Computed values

With WC, we obtain for MoNi2Cu (P4/mmm) (on the lattice of MoPt2Cu) a calculated VBM–CBM gap of 0.00 eV.
With DD-PBE0, we obtain for In2B3N5 (I-4m2) (at 2 GPa) a calculated VBM–CBM gap of 1.65 eV.
When MgSiAs2 (I-42d) is measured, the band gap is 1.83 eV. Calculations on chalcopyrite magnesium silicon arsenide with GGA-PBEsol yield a calculated VBM–CBM gap of 1.06 eV.
With B3PW91, we obtain for BiNb2Li3O9 (#164) a calculated VBM–CBM gap of 3.38 eV.
With HSE, we obtain for gallium monoxide (#186) a calculated VBM–CBM gap of 0.00 eV.
Calculations on Ga5As2Sb3 (#44) with GW (G₀W₀@r2SCAN) yield a calculated VBM–CBM gap of 0.85 eV.
Calculations on YHSeS (#6) with rVV10 yield a calculated VBM–CBM gap of 1.75 eV.
Calculations on BaAu2O2 (I41/amd) with HSE yield a calculated VBM–CBM gap of 2.62 eV.
Calculations on AlGa5P4Sb2 (#25) (-0.75% (001) biaxial strain) with DFT-LDA yield a calculated VBM–CBM gap of 0.24 eV.
With HSE03, we obtain for GaPdSrBa (#160) (at 2 GPa) a calculated VBM–CBM gap of 0.00 eV.
In experiments on Si0.5Ge0.5 (alloy, amorphous), the optical gap is 1.43 eV (film, hydrogenated a-Si,Ge:H, about 50 at.% Ge, magnetron sputtered, Tauc plot). Calculations on SiGe (Pmma) (at 1 GPa) with WC yield a calculated VBM–CBM gap of 0.26 eV.
Calculations on Zn5GaAg (#123) with HISS+SOC yield a calculated VBM–CBM gap of 0.00 eV.
With HSE, we obtain for GaCuBa (#129) (at the lattice parameters of BaPdGa) a calculated VBM–CBM gap of 0.00 eV.
Calculations on SrGe2Br6 (#12) with HSE yield a calculated VBM–CBM gap of 3.28 eV.
With HSE, we obtain for Zn2Cd2SeTe3 (#115) a calculated VBM–CBM gap of 1.61 eV.
Calculations on PbMn2BaGe (#63) with HSE (remark: not the ground state) yield a calculated VBM–CBM gap of 0.00 eV.